First-principles data

- D022 Pt3V, (100) surface plane, 3.8 Å thick: LDA density of states within about 0.2 eV of the Fermi energy 1.463 states/eV per atom, highest spin magnetic moment among all atomic sites 0.000 μ_B
- CuLaCaTe3 (space group P2_1/m): HSE a-axis length 8.875 Å, cell length b 4.346 Å, c-axis lattice parameter 10.12 Å, theoretical density 5.409 g/cc, ⟨d_NN⟩ 2.941 Å, β (conventional cell) 100.5 deg
- Ca2PdPtAu2Al4 (space group Amm2): PET-MAD-S 1.6 (machine-learned potential) V/N 19.6 Å³/atom
- Cs2Ge3Te5 (space group C2/m), (010) surface plane, 4.3 Å thick: HISS theoretical energy band gap 1.16 eV
- RuV3Zr2 (space group P6_3/mmc), Ti_Zr defect, 1 of 12 replaced: r²SCAN density of states within about 0.4 eV of the Fermi energy 0.953 states/eV per atom
- AlTa6Ge (space group Pm-3), As_Ge defect, 1 of 4 replaced: HSE substitution energy -0.31 eV
- Mn2Y3Ge7 (space group Cmmm): HSE density of states within about 0.4 eV of the Fermi energy 0.392 states/eV per atom
- Ti3NbGe8 (space group C222), V substituting for Nb, 1 in 4: r²SCAN substitution energy 0.70 eV
- In6Co (space group P4/mmm), neutral V_In defect (site 3 of 3), simulation box of 28 atoms: r²SCAN density of states within about 0.4 eV of the Fermi energy 0.534 states/eV per atom
- In2Zr (space group I4_1/amd): HSE (remark: doubtful: it includes the strain energy of another functional's geometry) enthalpy of formation -0.38 eV per atom; vs measured: formation enthalpy -114.6 kJ/mol (298 K, drop solution calorimetry in liquid aluminium)
- KNCO (space group R3m), (11-20) surface, 12.5 Å film: HSE theoretical energy band gap 5.50 eV
- half-Heusler NiTiSb, (110) surface plane, 10.4 Å thick: v2-sregTM theoretical energy band gap 0.00 eV
- Sc2InAl3N6 (space group Pmm2), P substituting for N (next to 4 Al and 2 In), 1 in 24: GGA-PBEsol (remark: doubtful: the cell isn't fully relaxed) substitution energy 3.61 eV
- GaAgRbF6 (space group C2): LDA density of states within about 0.2 eV of the Fermi energy 0.629 states/eV per atom
- Na2Te3Mo3O16 (space group C2), neutral V_O defect (site 3 of 8), simulation box of 24 atoms: r²SCAN net spin magnetisation per cell 2 μ_B
- Al3Cu2Pt3 (space group P4mm): r²SCAN density of states within about 0.4 eV of the Fermi energy 0.342 states/eV per atom